formula & space group & functional & calculated band gap [eV] & experiment \\
\hline
RbN$_4$Br & No. 139 & hybrid DFT (HSE06) & 4.1 & - \\
RbBaScBr6 & P21 & hybrid DFT (HSE06) & 4.7 & - \\
Rb2Ca2Si3O9 & Pc & hybrid DFT (HSE06) & 5.8 & - \\
Hg$_3$O$_2$Cl$_2$ & No. 14 & hybrid DFT (HSE06) & 1.3 & - \\
Si$_2$P$_4$O$_3$F$_2$ & No. 4 & hybrid DFT (HSE06) & 1.7 & - \\
Li$_2$HfWO$_6$ & No. 146 & hybrid DFT (HSE06) & 4.7 & - \\
thallium(I) orthoborate (Tl$_3$BO$_3$) & No. 176 & G0W0 with spin-orbit coupling & 2.5 & - \\
rock-salt RbBr & Fm-3m & r2SCAN+rVV10 & 4.9 & band gap 7.5 eV (at an uncertain temperature) \\